Computed values

CaNiAsN in P4/nmm / r2SCAN / electronic density of states near the Fermi level (within about 0.2 eV): 0.419 states/eV per atom
delafossite silver aluminum oxide in R-3m, chromium replacing silver, 7.69% Cr substitution / DD-r2SCANH / calculated widest band gap in the vicinity of the Fermi level: 1.748 eV / calculated E_gap (HOMO-LUMO): 1.748 eV / M_tot per cell: 5 μB / largest local spin magnetic moment μ_spin: 3.539 μB [experimental value: undoped AgAlO2 (3-layer polytype, R-3m): band gap 3.2 eV (powder, diffuse reflectance)]
TiNbMoCo in Imm2 / LDA / electronic density of states near the Fermi level (within about 0.2 eV): 1.159 states/eV per atom / ⟨vF⟩: 2.824 10⁵ m/s
TaNbO5 in C2, fluorine replacing oxygen (site 1 of 6), substituted fraction x = 1/30 / r2SCAN+D3(BJ)-ATM / M_tot per cell: 1 μB / largest local spin magnetic moment μ_spin: 0.320 μB
LaY3Ag2 in P4/mmm, Ca substituting for Y (8-fold site), 1 in 12 / PET-OMat-S (machine-learned potential) / substitution energy: 0.04 eV
Tl5HgNb2S8 in C2, two solute atoms near each other / PBEsol / shortest Hg···Hg pair distance d_min: 4.157 Å
Au3In4Sb2 in P3m1 / BEEF-vdW / electronic density of states near the Fermi level (within about 0.4 eV): 0.357 states/eV per atom
YLuS3 in Cmcm, (110) surface, 10.7 Å film / HSE06 / calculated band gap Eg: 1.74 eV
AlGaPbBr6 in R3 / optPBE-vdW / me*: 0.50 m0
PdAuAl4 in P4/mmm, (101) slab, slab thickness = 13.7 Å / LDA (remark: doubtful: it includes the strain energy of another functional's geometry) / surface energy σ: 1.29 J m-2
Nb8Pd in I4/mmm / MACE-MPA-0 (machine-learned potential) / elastic stiffness coefficient c44: 22.73 GPa / Poisson's ratio (Voigt–Reuss–Hill average): 0.411 / polycrystalline longitudinal elastic wave velocity vl: 5.032 km s⁻¹ / vt (polycrystal): 1.952 km s⁻¹ / θD^el: 252.0 K
Nb3Bi in Pm-3n, tin replacing bismuth, substituted fraction x = 1/8 / PET-MAD-S 1.6 (machine-learned potential) / substitution energy: -0.79 eV
ordered HgSe0.2Te0.8 in I-4 / PET-MAD-S 1.6 (machine-learned potential) / G_Hill: 11.63 GPa / Hill Young's modulus EH: 31.78 GPa / elastic stiffness coefficient c11: 51.70 GPa / elastic stiffness coefficient c12: 31.27 GPa / elastic stiffness coefficient c13: 35.81 GPa / elastic stiffness coefficient c33: 47.07 GPa
RuCoNi in C2/m, (100) slab, slab thickness = 5.2 Å / HSE06 / electronic density of states near the Fermi level (within about 0.2 eV): 0.470 states/eV per atom / near-EF spin polarization: -28.46 % / largest local spin magnetic moment μ_spin: 2.176 μB
KLiS in P63/mmc, (11-20) slab, slab thickness = 4.2 Å / BEEF-vdW / conduction band minimum below the vacuum level: 2.15 eV
Sc3Zn2In in P4/mmm, Ti substituting for Sc (8-fold site), 1 in 12 / PET-OMat-S (machine-learned potential) / substitution energy: 0.59 eV
SrLaCuSe3 in P21/m / PET-OMAD-S (machine-learned potential) / ΔEf: -1.53 eV per atom
Sn2Ge3SeTe4 in Imm2, (100) slab, slab thickness = 4.2 Å / HSE06 / ionisation energy: 4.67 eV
AuCuSn3 in P-1, (010) slab, slab thickness = 13.8 Å / PBEsol / calculated band gap Eg: 0.00 eV
La12InSn3 in P4/mmm, aluminum replacing tin (site 1 of 2), substituted fraction x = 1/6 / PBEsol / electronic density of states near the Fermi level (within about 0.4 eV): 1.174 states/eV per atom
Sr3PdP4 in Immm / PBEsol (remark: without LO-TO splitting) / highest optical phonon frequency at Γ: 420 cm⁻¹
NbRh in P4/mmm, (101) slab, slab thickness = 9.1 Å / LDA / electronic density of states near the Fermi level (within about 0.2 eV): 1.000 states/eV per atom
Mg3PdIn in C2/m / r2SCAN+rVV10 / electronic density of states near the Fermi level (within about 0.2 eV): 0.267 states/eV per atom
MgHfPt14 in P4/mmm, neutral B interstitial, 32-atom cell, from the pure elements / MS-PBEl (remark: doubtful: it includes the strain energy of another functional's geometry) / ΔEf: -0.49 eV